Crystal & Space group & System & Theory & Volume [Å³ per atom] & experimental value \\
\hline
Mg2HgZn5Se8 & P3m1 & - & PBEsol & 24.0 & - \\
In4AlP4As & Imm2 & -1.5% biaxial strain in the (010) plane & r2SCANh & 24.5 & - \\
Pb4CdS3Se2 & I4mm, No. 107 & (110) in-plane biaxial strain of +0.75% & MACE-MPA-0 (machine-learned potential) & 27.6 & - \\
AuSn2Bi & C2/m, No. 12 & - & r²SCAN & 26.8 & - \\
CdIn2SiO6 & R3, No. 146 & - & MACE-MPA-0 (machine-learned potential) & 11.8 & - \\
WGeSi & Cmmm & - & PET-OMat-S (machine-learned potential) & 14.5 & - \\
MgZn3S2Se2 & Amm2, No. 38 & - & HSE06 & 22.2 & - \\
CuZnAs & P63mc & +0.8% biaxial strain in the (11-20) plane & HSE12s & 18.4 & - \\
Au5SiP & P4/mmm & - & r²SCAN & 17.8 & - \\
La3Zn2Si & P4/mmm, No. 123 & - & SevenNet-l3i5 (machine-learned potential) & 26.2 & - \\
WO2 & Fm-3m, No. 225 & - & PBEsol & 9.7 & WO2 (P21/c): volume 11.09 Å³/atom (diffraction) \\
Al2O3 & Pnma, No. 62 & - & SevenNet-0+D3(BJ) (machine-learned potential) & 10.5 & Al2O3 (R-3c): volume 8.47 Å³/atom (diffraction) \\
RuCuAl4 & R-3m & - & r²SCAN & 16.3 & - \\
Tl3H2Br & Immm, No. 71 & at a pressure of 1.5 GPa & HSE06 & 22.5 & - \\
NbMo2Se2Te4 & P3m1, No. 156 & at a pressure of 3 GPa & r2SCAN+rVV10 & 23.5 & - \\
W2TiMoSe8 & Pmm2 & - & rVV10 & 21.7 & - \\
powellite (CaMoO4) & - & uniaxially strained by -1% along [001] & MACE-MPA-0 (machine-learned potential) & 13.7 & unstrained CaMoO4 (I41/a): volume 12.99 Å³/atom (298 K, diffraction) \\
CdZnGe2P4 & I-4 & - & PBEsol & 20.9 & - \\
RbLi2SeCl & I4mm & - & r²SCAN & 24.1 & - \\
SnPb5S2Te4 & Cm, No. 8 & - & PBEsol & 30.5 & - \\
HfPt4Se9Te & P3m1 & +2.4% biaxial strain in the (0001) plane & r2SCAN+rVV10+SOC & 22.6 & - \\
LaRu2B2 & I4/mmm, No. 139 & - & rMS-RPBEl & 16.1 & - \\
Ga3PAsSb & Imm2, No. 44 & - & LDA & 23.2 & - \\
InGeScTe3 & C2 & - & PBEsol & 27.8 & - \\
MgSc2B6 & P6/mmm, No. 191 & - & MS-B86bl & 10.1 & - \\
BaMgPd2Zn2 & P-3m1, No. 164 & (11-20) in-plane biaxial strain of +1% & r²SCAN & 21.7 & - \\
CsLaTe2O8 & P-3m1, No. 164 & - & BEEF-vdW & 24.8 & - \\
kesterite Cu2ZnGeS4 & I-4, No. 82 & - & HSE06 & 18.9 & - \\
TaPt2SSe5 & P3m1, No. 156 & - & HSE06+D3(BJ) & 19.7 & - \\
2H-WTe2 & P63/mmc & +1.6% uniaxial strain along [0001] & rVV10 & 27.0 & - \\
Mg2ScAg & P4mm & - & PBEsol & 20.4 & - \\
P2S & C2/m, No. 12 & - & HSE06+D3(BJ) & 20.3 & - \\